First-principles data

Calculations on tetragonal Li5V2Fe4C2F5 (space group P4/nmm) with a learned potential, at 300 K with vibrations, on a structure that the potential relaxed and DFT didn't yield a MLIP atomic volume at 300 K with phonon contributions of 9.30 Å^3/atom.
Calculations on rhombohedral PON (space group R-3) with a learned potential, at 300 K with vibrations, on a structure that the potential relaxed and DFT didn't yield a MLIP atomic volume at 300 K with phonon contributions of 13.91 Å^3/atom.
With a learned potential, at 300 K with vibrations, on a structure that the potential relaxed and DFT didn't, we obtain for rock-salt CoO a MLIP atomic volume at 300 K with phonon contributions of 9.64 Å^3/atom. Measurements on it find a volume of 9.71 Å³/atom (diffraction).
Calculations on K2Ba2Mg7Ga4F24 (space group Fd-3m) with a learned potential, at 300 K with vibrations, on a structure that the potential relaxed and DFT didn't yield a MLIP atomic volume at 300 K with phonon contributions of 13.64 Å^3/atom.
With a learned potential, at 300 K with vibrations, on a structure that the potential relaxed and DFT didn't, we obtain for monoclinic MgAs4 (space group P21/c) a MLIP atomic volume at 300 K with phonon contributions of 23.04 Å^3/atom. In the lab, MgAs4 (P41212) shows a volume of 22.91 Å³/atom (diffraction).
With a learned potential, at 300 K with vibrations, on a structure that the potential relaxed and DFT didn't, we obtain for trigonal YAlTeO6 (space group P312) a MLIP atomic volume at 300 K with phonon contributions of 11.77 Å^3/atom.
Calculations on cubic MgMnNi4Ge2 (space group Fd-3m) with a learned potential, at 300 K with vibrations, on a structure that the potential relaxed and DFT didn't yield a MLIP atomic volume at 300 K with phonon contributions of 12.46 Å^3/atom.
With a learned potential, at 300 K with vibrations, on a structure that the potential relaxed and DFT didn't, we obtain for Be2GeO4 (space group R-3) a MLIP atomic volume at 300 K with phonon contributions of 9.43 Å^3/atom.